{"formula": "monoclinic germanium phosphide", "xc": "revPBE+D3", "lattice constant a [Å]": 14.059, "lattice constant b [Å]": 3.667, "lattice constant c [Å]": 8.839, "cell angle β [degrees]": 95.90, "observed": "a = 15.14, b = 3.638, c = 9.19 Å (on the paper's own axes)"}